Calculated properties

| formula | symmetry | system | theory | remark | result | experiment |
|---|---|---|---|---|---|---|
| stannite SnHgCu2Te4 | - | (102) surface | r²SCAN | - | surface energy γ 0.35 J m-2 | - |
| chalcopyrite ZnGeSb2 | #122 | (116) surface | r²SCAN | - | surface energy γ 0.57 J m-2 | - |
| Al9Pd2Ca3 | #71 | (011) surface | r2SCAN+rVV10 | perhaps lowered by a distortion | surface energy γ 1.32 J m-2 | - |
| anti-K2NiF4-type Bi2Ca4O | - | - | r2SCAN+rVV10 | - | magnetic moment per atom 0.00 μB per atom | - |
| Pb5Bi2Te8 | P-3m1 | - | r2SCAN+rVV10 | - | volumetric mass density 7.96 g/cc; decomposition energy ΔEd (compound minus competing phases) 4 meV atom⁻¹; energy of cohesion 3.12 eV per atom | - |
| Nb2ZrZnO8 | #3 | - | r2SCAN+rVV10 | - | compression modulus 167 GPa | - |
| Be5Te3Se2 | I-4m2 | - | r²SCAN | - | heat of formation -0.62 eV per atom | - |
| HgLuCsTe3 | #63 | (110) surface | r2SCAN+rVV10 | perhaps lowered by a distortion | surface energy γ 0.40 J m-2 | - |
| La2GeS | R-3m | (10-17) surface | r2SCAN+rVV10 | - | surface energy γ 0.97 J m-2 | - |
| Y2Te5O13 | #2 | - | HSE06 with spin-orbit coupling where it matters, at 300 K | - | valence-band DOS effective mass md* from HSE06 4.56 m_e | - |
| Ti2AlO4 | #227 | - | r2SCAN+U | - | volume per atom 10.6 Å³/atom | - |
| LuAg4 | I4/m | (310) surface | r²SCAN | - | work function φ 3.94 eV | - |
| AlRu2Pa | #123 | - | r²SCAN | - | volume per atom 16.7 Å³/atom | - |
| Cu24CoSn4W3S32 | I-42m | - | r²SCAN | - | magnetic moment per atom 0.00 μB per atom | - |
| AlMg22La6 | #225 | - | r²SCAN | - | volume per atom 26.4 Å³/atom | - |
| cubic perovskite Rh3ScB | - | - | r²SCAN | - | G-modulus 104 GPa; elastic modulus (E) 269 GPa | - |
| Y16W7ReO48 | P1 | - | r²SCAN | - | volume per atom 13.0 Å³/atom | - |
| Sn3CoMn2 | #65 | - | r²SCAN | - | largest atom-resolved magnetic moment 3.51 Bohr magnetons; magnetisation μ0M 0.82 T; absolute spin polarisation at the Fermi level 12 %; energy by which FM order is favored over the best competing order 15 meV per magnetic atom | - |
| Al3PSe2S | #8 | (100) surface | r2SCAN+rVV10 | - | surface energy γ 0.65 J m-2 | - |
| HgSbP | #156 | - | r2SCAN+D4 | - | G-modulus 10 GPa; elastic modulus (E) 26 GPa | - |
| Ni2B | #140 | - | r²SCAN | - | volume per atom 8.5 Å³/atom | volume = 8.82 Å³/atom (diffraction) |
| In2BaTe2S2 | #66 | (011) surface | band alignment in G0W0 (on r2SCAN's bands) | - | IP (G0W0) 6.87 eV; EA (G0W0) 3.87 eV | - |
| V2Ga5 | P4/mbm | (100) surface | r²SCAN | - | surface energy γ 1.47 J m-2 | - |
| Ag4BaAs2 | #166 | (10-14) surface, slab: large | r²SCAN | - | r2SCAN-calculated adsorption energy E_ads for H2O -0.76 eV; r2SCAN-calculated adsorption energy E_ads for NH3 -0.54 eV; E_ads(H2O) − E_ads(NH3) (r2SCAN) -0.217 eV | - |